Calculated properties

Within DFT (PBE), HgBa2Ca2Cu3O8 (P4/mmm) (+1.5% biaxial strain in the (100) plane, other dimensions held) is found to have a density of states within about 0.4 eV of the Fermi level of 0.150 states/eV per atom.
CsI (cesium iodide) (Fm-3m) ((001) plane strained biaxially by +1.5%) was studied in DFT (PBE), where its lowest optical phonon at the zone centre (negative if imaginary) equals 47.41 cm⁻¹.
Within DFT (PBEsol), stishovite (silica) (at 4 GPa) is found to have a volume of 7.8 Å³ per atom. In the lab, SiO2 (P42/mnm) at ambient pressure shows a volume of 7.75 Å³/atom (diffraction).
A sheet of InGaTe3 was studied in DFT (LDA), where its mean in-plane Young's modulus of the sheet equals 54.25 N/m.
Within DFT (PBEsol), the titanium cobalt germanide Ti4Co7Ge6 (Im-3m) (remark: doubtful) is found to have a density of states within about 0.4 eV of the Fermi level of 0.612 states/eV per atom.
the tantalum niobium oxide TaNbO5 (Pmc21) ((001) plane strained biaxially by -0.75%) was studied in GLLB-SC, where its computed smallest direct gap equals 5.153 eV.
Within MACE-MPA-0 (machine-learned potential), the magnesium nickel arsenide Mg3Ni3As4 (P-43m) is found to have a bulk modulus of 83 GPa.
the Mn-Fe-Sn compound Mn5FeSn2 (Amm2) (at 15 GPa) was studied in MACE-MPA-0 (machine-learned potential), where its volume equals 12.5 Å³ per atom.
the Mn-Fe compound Mn2Fe5 (R-3m) (uniaxial [0001] strain of +1.5%) was studied in MACE-MPA-0 (machine-learned potential), where its energy relative to the unstrained cell equals 1.559 meV/atom and its uniaxial stress, positive in tension equals 3.014 GPa.
the indium yttrium aluminum nitride InYAl2N4 (Pmm2) was studied in DFT (LDA), where its hole mass (harmonic mean over directions) equals 0.208 m_e.
the gold indium palladium antimonide Au4In2Pd3Sb3 (P3m1) was studied in DFT (PBE), where its density of states within about 0.4 eV of the Fermi level equals 0.450 states/eV per atom.
Within DFT (r2SCAN), the niobium sulfide Nb5S4 (I4/m) is found to have a volume of 17.3 Å³ per atom.